At the AM05 level, GaMg₂ (101̄0) (R32) (9.2 Å film) shows a work function φ of 3.03 eV.

At the MACE-MPA-0 (machine-learned potential) level, ordered Sr₃Si₀.₂₅Ge₀.₇₅O (Pm) shows an E_form of -1.46 eV/atom.

At the r²SCAN+D3(BJ) level, ordered W₀.₅Mo₀.₅SeTe (C2/m) shows a hole effective mass mh* harmonically averaged over directions of 1.083 m_e.

According to DFT (r2SCAN), a neutral Pd-on-Y antisite in YPd4Al3 (R-3m) (32-atom cell) has a mean radial shift ⟨Δr⟩ of the defect's first neighbours (negative if inward) of -0.049 Å and a maximum atomic displacement in the host lattice of 0.071 Å.

At the DFT (PBEsol) level, Si substituting for Au in δ-AuSn (P63/mmc) (1 in 16) shows a substitutional energy of 0.96 eV.

According to TASK, a sheet of γ′-GaSe (R-3m) (1 layer) has an ionization potential of 6.01 eV. As measured, GaSe (phase not stated) has an ionisation energy of 5.4 eV.

According to hybrid DFT (HSE06), SnIn₂SrO₆ (112̄0) (R3̄) (11.1 Å film) has an electron affinity χ of 4.10 eV.

According to DFT (LDA), the (010) surface of Sc2Se3 (P21/m) (7.6 Å film) has an electron affinity χ of 4.66 eV.

According to MS2, the (110) surface of Ag2ClBr (I-42d) (6.4 Å film) has an ionization potential of 6.44 eV.

According to DFT (PBEsol), InPdMg₂ (P4/mmm) has a computed VBM–CBM gap of 0.00 eV.

At the DFT (PBEsol) level, the (100) surface of LaTiGe (P4/nmm) (10.3 Å film) shows a surface energy γ of 1.38 J m⁻².

According to r²SCAN+SOC, In₄CuPt₂ (101̄1) (R3̄m) (3.7 Å film) has a density of states N(E) averaged over approximately EF ± 0.2 eV of 0.509 states/eV per atom.

According to DFT (r2SCAN), a (100) film of Sr4Sb2N (about 10 Å thick (on the ordered crystal's own axes), with As for the outermost Sb) has a computed VBM–CBM gap of 0.00 eV.

According to WC, AuPd₅ (1 0 0) (Cmmm) (7.8 Å film) (remark: doubtful: it includes the strain energy of another functional's geometry) has a surface energy γ of 1.90 J m⁻².

According to DFT (PBEsol), GaPt₃ (1 0 1) (I4/mcm) (9.0 Å film) has a work function φ of 5.24 eV.

At the PBE0 level, beta-GaS (P63/mmc) shows a computed maximum gap around the Fermi energy of 3.082 eV and a computed energy gap between occupied and unoccupied states of 3.082 eV. When it is measured, the band gap is 2.5 eV.

At the DFT (r2SCAN) level, selenium replacing tellurium (8-fold site) in Au₂Y₇Te₂ (Imm2) (1 in 6) shows a lattice parameter a of 4.051 Å, a b-axis lattice constant of 15.55 Å, a c-axis lattice parameter of 9.747 Å, a mean distance between the dopant and its 8 nearest neighbours of 3.124 Å and a per-atom volume change ΔV/V0 of -1.053 %.

At the HSEsol level, Ni₂Nb (0 0 1) (I4/mmm) (15.6 Å film) (remark: doubtful: it includes the strain energy of another functional's geometry) shows a surface energy γ of 2.82 J m⁻².

At the PBEsol+U+D3(BJ) level, CuMg₂As₂O₈ (P1̄) shows a computed maximum gap around the Fermi energy of 1.859 eV and a computed energy gap between occupied and unoccupied states of 1.859 eV.

At the hybrid DFT (HSE06) level, the (100) surface of MgZn3O4 (I4/mmm) (4.3 Å film) shows a computed smallest direct gap of 3.396 eV. Measurements on MgZn3O4 (alloy, P63mc) find a band gap of 3.83 eV (film, optical absorption).

At the DFT (r2SCAN) level, silicon replacing germanium in Al₂BaGe₂ (I4/mmm) (1 in 10) (remark: doubtful: it includes the strain energy of another functional's geometry) shows a substitutional energy of 0.32 eV.

At the MACE-MPA-0 (machine-learned potential) level, CuMgSiO₄ (Imma) shows an E_form of -2.13 eV/atom.

At the HSE12 level, Al₅Rh₄Ru (1 1 0) (P4/mmm) (6.3 Å film) (remark: doubtful) shows a work function φ of 4.73 eV.

According to DFT (r2SCAN), Li3SrTa4O12 (Im-3) has a lattice parameter a of 7.650 Å.

At the hybrid DFT (HSE06) level, PbSbO2Cl (Cmcm) shows a B0 of 52 GPa.

According to DFT (PBEsol), aluminum replacing platinum in PtTa₃ (Pm3̄n) (1 in 8) has a density of states N(E) averaged over approximately EF ± 0.4 eV of 0.867 states/eV per atom.

According to hybrid DFT (HSE06), neutral interstitial strontium in Sn₄Ru₄Sr₃ (I4̄2m) (33-atom cell) has a density of states N(E) averaged over approximately EF ± 0.4 eV of 0.501 states/eV per atom.

At the vdW-DF level, IrPdSi2 (Pmc21) shows a density of states N(E) averaged over approximately EF ± 0.2 eV of 0.217 states/eV per atom.

According to N12, ordered Sc₀.₅In₀.₅N (P3m1) (remark: doubtful) has a ⟨ε∞⟩ of 7.143 and a long-wavelength index of refraction (isotropic average) of 2.673.

According to DFT (r2SCAN), Cd₂MgSSe₂ (0 1 0) (Cmc2₁) (10.9 Å film) has a computed VBM–CBM gap of 2.18 eV.

At the HLE17 level, Pd₄Sr₂P₃ (I4̄m2) shows a density of states N(E) averaged over approximately EF ± 0.2 eV of 0.399 states/eV per atom.

According to hybrid DFT (HSE06), a (101̄0) surface slab of Ga₅Ba (about 8 Å thick, with Au for the outermost Ga) (remark: doubtful) has a density of states N(E) averaged over approximately EF ± 0.2 eV of 0.318 states/eV per atom.